First-principles data

Formula & Space group & Theory & Calculated energy band gap [eV] & experimental value \\
\hline
rhombohedral Na3Li(CN2)2 & R-3, #148 & HSE06 & 4.74 & - \\
schafarzikite-type ZnSb2O4 & - & HSE06 & 3.54 & - \\
tetragonal LiSH & P4/nmm, #129 & HSE06 & 3.94 & - \\
tetragonal Ti10Ge5Si & I422, #97 & r2SCAN & 0.00 & - \\
tetragonal IrTaO4 & I4_1md, #109 & r2SCANh & 2.22 & - \\
monoclinic CaCr2O7 & P2_1, #4 & r2SCANh & 3.99 & - \\
monoclinic Ag2Hg2InAsSe6 & Cm, #8 & BEEF-vdW & 1.00 & - \\
orthorhombic TlCuZrS3 & Cmcm, #63 & r2SCAN & 0.89 & - \\
tetragonal AgZn2BO4 & I-42m, #121 & HSE06 & 2.08 & - \\
orthorhombic CdGaSb3 & Pna2_1, #33 & r2SCANh & 1.30 & - \\
monoclinic Rb6PdGe4Cl24 & C2/m, #12 & HSE06 & 2.91 & - \\
tetragonal InS & I4/mcm, #140 & HSE06 & 0.69 & InS (Pnnm): band gap 1.9 eV (single crystal, 300 K, optical measurements) \\
rhombohedral Y6WO12 & R-3, #148 & HSE06 & 4.56 & - \\
cubic Au3Sn2Si3P6 & I-43m, #217 & HSE06 & 0.29 & - \\
GdLuO3 & R3c & HSE06 & 5.75 & - \\
triclinic CsIr3Te8 & P-1, #2 & HSE06 & 0.44 & - \\